Volume, by material and method

GdRhIn (P-62m). Experiment gives 21.29 Å³/atom (diffraction). Calculations give 21.89 Å³/atom with DFT (PBE) and 21.45 Å³/atom with DFT (r2SCAN).

Co3CdN (Pm-3m). Experiment gives 11.34 Å³/atom (diffraction). Calculations give 11.41 Å³/atom with SevenNet-0 (machine-learned potential), 11.63 Å³/atom with revPBE, 11.57 Å³/atom with BEEF-vdW, 10.83 Å³/atom with DFT (PBEsol) and 11.16 Å³/atom with DFT (r2SCAN).

HgTl (Pm-3m). In the lab it is 25.64 Å³/atom (diffraction). Calculations give 28.16 Å³/atom with DFT (r2SCAN), 27.46 Å³/atom with r2SCAN+SOC, 26.32 Å³/atom with DFT (PBEsol), 24.93 Å³/atom with DFT-LDA and 26.52 Å³/atom with PET-OMAD-S (machine-learned potential).

AmCl3 (P63/m). Experiment gives 24.86 Å³/atom (diffraction). Calculations give 25.92 Å³/atom with MS-PBEl, 25.32 Å³/atom with DFT (r2SCAN), 25.22 Å³/atom with hybrid DFT (HSE06), 23.94 Å³/atom with DFT (PBEsol) and 23.22 Å³/atom with LDA+U.

CsCuBr3 (C2221). Measurements give 30.98 Å³/atom (diffraction). Calculations give 34.47 Å³/atom with MACE-MPA-0 (machine-learned potential), 29.55 Å³/atom with DFT (PBEsol), 31.38 Å³/atom with DFT (r2SCAN), 29.96 Å³/atom with r2SCAN+U+rVV10 and 29.37 Å³/atom with PET-OMAD-S (machine-learned potential).

YbAuSn (Imm2). In the lab it is 23.23 Å³/atom (diffraction). Calculations give 23.42 Å³/atom with DFT (r2SCAN).

laitakarite (Bi4Se3). Measurements give 30.08 Å³/atom (diffraction). Calculations give 29.61 Å³/atom with DFT (PBEsol), 31.84 Å³/atom with DFT (PBE), 29.05 Å³/atom with DFT-LDA, 29.55 Å³/atom with PET-OMAD-S (machine-learned potential) and 31.71 Å³/atom with DFT (r2SCAN).

Na5SiAs3 (P21/c). Measurements give 23.03 Å³/atom (diffraction). Calculations give 22.68 Å³/atom with DFT (r2SCAN) and 22.88 Å³/atom with hybrid DFT (HSE06).

C12H8F2OS (P-1). Measurements give 10.34 Å³/atom (150 K, diffraction). Calculations give 9.89 Å³/atom with r2SCAN+rVV10.

CsSbS2 (P21/c). Experiment gives 32.64 Å³/atom (diffraction). Calculations give 29.85 Å³/atom with DFT-LDA, 34.76 Å³/atom with DFT (PBE), 31.56 Å³/atom with DFT (PBEsol), 33.74 Å³/atom with DFT (r2SCAN) and 34.42 Å³/atom with hybrid DFT (HSE06).

juangodoyite Na2Cu(CO3)2 (P21/c). In the lab it is 11.61 Å³/atom (diffraction) and 11.52 Å³/atom (120 K, diffraction). Calculations give 11.27 Å³/atom with r2SCAN+rVV10, 11.52 Å³/atom with r2SCAN+U and 11.51 Å³/atom with DFT (r2SCAN).

C5H9N3 (P21/c). Measurements give 7.97 Å³/atom (213 K, diffraction). Calculations give 7.33 Å³/atom with r2SCAN+rVV10.

Ba3Cd2Sb4 (C2/m). In the lab it is 34.31 Å³/atom (120 K, diffraction). Calculations give 34.61 Å³/atom with SCAN+rVV10, 36.04 Å³/atom with DFT (PBE), 33.69 Å³/atom with DFT (PBEsol), 35.3 Å³/atom with hybrid DFT (HSE06) and 35.51 Å³/atom with DFT (r2SCAN).

benitoite-type KCaP3O9. In the lab it is 14.88 Å³/atom (293 K, diffraction). Calculations give 14.97 Å³/atom with DFT (r2SCAN) and 14.79 Å³/atom with r2SCAN0.

KAuS (Cmcm). Measurements give 26.89 Å³/atom (diffraction). Calculations give 29.04 Å³/atom with hybrid DFT (HSE06), 24.72 Å³/atom with DFT-LDA, 26.9 Å³/atom with DFT (PBEsol), 26.82 Å³/atom with r2SCAN+D4 and 29.82 Å³/atom with DFT (PBE).

CsNbB2O6 (Pmn21). Experiment gives 14.58 Å³/atom (diffraction). Calculations give 15.36 Å³/atom with DFT (PBE), 14.89 Å³/atom with PBE+D3, 14.9 Å³/atom with hybrid DFT (HSE06), 14.79 Å³/atom with DFT (r2SCAN) and 14.69 Å³/atom with DFT (PBEsol).